Formula  Space group  System  Method  Result  lab value
CdAs2  I4122  ε_[110] = -2.25%, uniaxial  hybrid DFT (HSE06)  calculated E_gap 0.80 eV  unstrained CdAs2 (I4122): band gap = 1.0 eV (298 K)
ZrS2  C2/m  -  DFT-PBEsol  K_0 48 GPa  ZrS2 (P-3m1): bulk modulus = 32.7 GPa (powder, synchrotron XRD without pressure medium)
cubic KBH4  F-43m  -  SevenNet-0+D3(BJ) (machine-learned potential)  V/N 11.7 Å3/atom  KBH4 (P42/nmc): volume = 12.01 Å³/atom (diffraction)
wurtzite InN  P63mc  -4.5% biaxial strain in the (10-10) plane  GFN1-xTB (tight binding)  V/N 16.6 Å3/atom  unstrained InN (P63mc): volume = 15.39 Å³/atom (diffraction)
CaBeAsH  P3m1  -  PBEsol+D3(BJ)  formation energy -0.81 eV/atom  -
SnTi2CGe2  I-4m2  -  DFT-PBEsol  lowest q = 0 optical phonon frequency ν_opt (minus sign if imaginary) 27.75 cm-1  -
BaSrAu4Ag2Zn4  C2/m  -  DFT-PBEsol  DOS near E_F (about ±0.4 eV) 0.364 states/eV per atom  -
1T-HfS2  -  at p = 1.5 GPa  rev-vdW-DF2  V/N 21.3 Å3/atom  -
BeZn2S3  Imm2  -  hybrid DFT (HSE06)  calculated E_gap 4.13 eV  -
NiAs-type MgTe  P63/mmc  -  PBEsol on HSE06 bands with spin–orbit coupling  300 K electron mobility averaged over x, y and z 188.4 cm2/V·s; electron mobility perpendicular to the c axis at 300 K 176.2 cm2/V·s; μ_e,∥c (300 K) 212.9 cm2/V·s; directionally averaged hole mobility at 300 K 48.18 cm2/V·s; μ_h in the basal plane at 300 K 22.75 cm2/V·s; μ_h along c at 300 K 99.04 cm2/V·s  -
Y2SbO2  I4/mmm  -  DFT (r2SCAN)  lowest q = 0 optical phonon frequency ν_opt (minus sign if imaginary) 67.75 cm-1  -
BaSrCa2P2O  I4mm  -  HISS  lowest q = 0 optical phonon frequency ν_opt (minus sign if imaginary) 84.54 cm-1  -
Ca3La2  R-3m  -  PET-OMat-S (machine-learned potential)  K_0 20 GPa  -
Mg2AgInSe4  I-42m  -  PET-OMat-S (machine-learned potential)  V/N 27.9 Å3/atom  -
LiCuH  P4/mmm  on the lattice of LiPdH  DFT (r2SCAN)  mean nearest-neighbor separation 1.963 angstrom; mean Cu-site bond distance (CN = 4) 1.963 angstrom  -
GdVO4  P2/c  constrained to the GdTaO4 lattice  r2SCANh  calculated E_gap 3.17 eV  -